First-principles data

[PET-MAD-S 1.6 (machine-learned potential)] ordered Cd0.8Mg0.2Se (No. 119) (remark: without LO-TO splitting): highest-frequency Γ mode without LO–TO splitting = 300 cm⁻¹
[PBE] MgGeO3 (magnesium metagermanate) (No. 12), in the MgSiO3 lattice: compression modulus = 162 GPa; vs measured: unstrained MgGeO3 (ilmenite, R-3): bulk modulus 187 GPa
[PBEsol] LaIn3 (No. 221) (remark: doubtful): D(E) averaged from about 0.2 eV below to about 0.2 eV above EF = 0.525 states/eV per atom, Fermi-surface average of vF = 5.814 10⁵ m/s
[HSE06@PBE] BaMgC2O6 (No. 166), (10-10)-plane biaxial strain: +1.5%: calculated energy band gap = 6.2 eV
[PBEsol] spinel MgRh2O4 (No. 227) (remark: doubtful): average electronic part of the relative permittivity = 7.231, orientationally averaged refractive index in the long-wavelength limit = 2.689
[PBE] TiWO5 (No. 31), (001)-plane biaxial strain: -1.6%: a-axis length = 3.741 angstrom, b-axis length = 3.877 angstrom, lattice constant c = 12.83 angstrom, volumetric mass density = 5.563 g/cm^3, mean NN distance = 1.805 angstrom, shortest O–neighbor distance in the first coordination shell = 1.699 angstrom
[PBE] MoAu7 (Im-3m): D(E) averaged from about 0.2 eV below to about 0.2 eV above EF = 0.441 states/eV per atom, spin polarization near EF = 27.07 %, largest atomic spin magnetic moment = 2.549 μB
[HSE06@PBE] BaCaZr2O6 (No. 123): calculated minimum direct band gap = 5.515 eV
[PET-MAD-S 1.6 (machine-learned potential)] Sn3P4 (P63/m): compression modulus = 48 GPa
[MACE-MPA-0 (machine-learned potential)] AuSn (No. 221): compression modulus = 68 GPa
[PBE+D3(BJ)] ordered AuI0.5Br0.5 (No. 109): hole effective mass (harmonic mean over directions) = 0.917 mₑ
[LDA] ordered Sc0.5Ga0.5N (No. 8), (001)-plane biaxial strain: -1.5%: a-axis length = 11.15 angstrom, b-axis length = 3.303 angstrom, lattice constant c = 7.753 angstrom, volumetric mass density = 5.003 g/cm^3, mean NN distance = 1.958 angstrom, shortest Sc–neighbor distance in the first coordination shell = 2.016 angstrom
[LDA] HfRh3 (Pm-3m), at 12 GPa: D(E) averaged from about 0.2 eV below to about 0.2 eV above EF = 0.826 states/eV per atom, Fermi-surface average of vF = 4.554 10⁵ m/s
[EAM (force field)] W6Ag (No. 69): Hill shear modulus = 116.2 GPa, Young's modulus (Voigt–Reuss–Hill average) = 302.8 GPa
[PBEsol] rock-salt RbBr (Fm-3m), +1.5% biaxial strain in the (110) plane: lowest optical phonon frequency at Γ (imaginary shown as negative) = 77.38 cm⁻¹, average electronic part of the relative permittivity = 2.583, orientationally averaged refractive index in the long-wavelength limit = 1.607; vs measured: unstrained RbBr (NaCl structure, Fm-3m): refractive index 1.5528 (at 589 nm, 298 K); unstrained RbBr (NaCl type, Fm-3m): electronic permittivity 2.34
[PET-MAD-S 1.6 (machine-learned potential)] ordered Si1.5Ge0.5C (No. 156): elastic stiffness constant C44 = 79.24 GPa, Poisson's ratio νH in the Hill approximation = 0.270, Vickers hardness HV from an empirical formula = 12.16 GPa, polycrystalline longitudinal elastic wave velocity vl = 8.181 km/s, transverse elastic wave velocity in the polycrystal = 4.595 km/s, θD^el = 645.4 K